{"formula": "cubic CoNi3Si8", "sg": "Pm-3m", "xc": "DFT-LDA", "density of states within about 0.4 eV of the Fermi level [states/eV per atom]": 0.182}
{"formula": "tetragonal tin antimonide", "sg": "P4/mmm", "case": "(100) surface, 15.5 Å thick film", "xc": "GGA-PBE", "work function [eV]": 4.02}
{"formula": "triclinic ordered Na3BSe2.5S0.5", "sg": "P1", "xc": "LDA+SOC", "theoretical band gap [eV]": 1.97}
{"formula": "M'-type yttrium tantalate", "case": "substitutional Nb on the Ta site (NbTa), site fraction 1/4", "xc": "PBE0@PBE", "theoretical widest gap near the Fermi level [eV]": 6.433, "theoretical gap between filled and empty levels [eV]": 6.433, "experiment": "YTaO4 (P2/c): optical gap 5.1 eV (at an unstated temperature, from absorption and luminescence, on a powder)"}
{"formula": "monoclinic SnGeSiN4", "sg": "P2_1/m", "case": "(010) surface, 4.7 Å thick film", "xc": "PBE+D3(BJ)", "electron affinity [eV]": 5.62}
{"formula": "ferroelectric sodium nitrite", "xc": "MACE-MPA-0 (machine-learned potential)", "formation energy [eV/atom]": -1.03, "experiment": "formation enthalpy -359.4 kJ/mol, or -0.9312 eV/atom (298 K)"}
{"formula": "tetragonal KCuMnS2", "sg": "I-4m2", "xc": "WC", "remark": "doubtful: it includes the strain energy of another functional's geometry", "formation energy [eV/atom]": -0.79}
{"formula": "rock salt hafnium nitride", "sg": "Fm-3m", "case": "substitutional Sc on the Hf site (ScHf), site fraction 1/16", "xc": "GGA-PBE", "lattice constant a [Å]": 4.532, "mean distance from the doped site to its 6 nearest neighbours [Å]": 2.267, "change in volume per atom [%]": -0.161}